Calculated properties

| formula | space group | system | theory | remark | result | expt. |
|---|---|---|---|---|---|---|
| SrZn₃Ga | I4mm | - | DFT-PBEsol | - | atomic volume 19.6 Å³ per atom | - |
| GdScO3 | Pnma | -1% uniaxial strain along [001] | DFT-HSE06 | without LO-TO splitting | highest-frequency Γ mode without LO–TO splitting 673 1/cm | unstrained GdScO3 (Pnma): highest zone-centre phonon 669 cm⁻¹ (single crystal, polarized Raman scattering at room temperature) |
| Ga₇P₃As₄ | R3m | - | DFT-PBEsol | doubtful | ⟨ε∞⟩ 12.34; mean κ_lat (T = 300 K) 27.62 W m-1 K-1; lattice thermal conductivity perpendicular to the c axis at 300 K 31.19 W m-1 K-1; κL along the c axis at 300 K 20.47 W m-1 K-1; mean κ_lat of the monoisotopic crystal at T = 300 K 28.30 W m-1 K-1; zero-frequency electronic refractive index (directional average) 3.512 | - |
| TiV₅ | P2/m | - | DFT (LDA) | - | DOS within ~0.4 eV of EF 1.671 states/eV per atom | - |
| ZrNbRuC | P6₃mc | - | MACE-MPA-0 (machine-learned potential) | - | atomic volume 14.9 Å³ per atom | - |
| Y₃HfZn₄ | P4/mmm | - | DFT-PBEsol | - | B0 78 GPa | - |
| caesium hexafluorobromate | R3̄m | +2.25% (112̄0) biaxial strain, out-of-plane dimension fixed | DFT-r2SCAN | - | ΔE vs. the undeformed cell 1.532 meV atom⁻¹; half-trace of the in-plane stress tensor (compression negative) 0.538 GPa | - |
| Al₃InS₂Se₄ | P1 | - | DFT-r2SCAN | - | electron effective mass 0.28 m_0 | - |
| LiInSSe | I2₁2₁2₁ | under uniaxial strain of +3% in the [100] direction, other dimensions fixed | DFT-r2SCAN | - | static relative permittivity 8.1 | - |
| Ni₂CuAl | I4/mmm | (001) biaxial strain, ε = -0.5% | DFT-r2SCAN | - | atomic volume 11.2 Å³ per atom | - |
| Pb₂CdI₆ | P3̄1m | under 6 GPa | HSE06+D3 | without LO-TO splitting | highest-frequency Γ mode without LO–TO splitting 142 1/cm | - |
| La₂Pt₄ZnAg₃ | C222 | (100) biaxial strain, ε = +1% | r2SCAN+SOC | - | DOS within ~0.2 eV of EF 0.348 states/eV per atom; ΔE vs. the undeformed cell 2.058 meV atom⁻¹; half-trace of the in-plane stress tensor (compression negative) 1.645 GPa | - |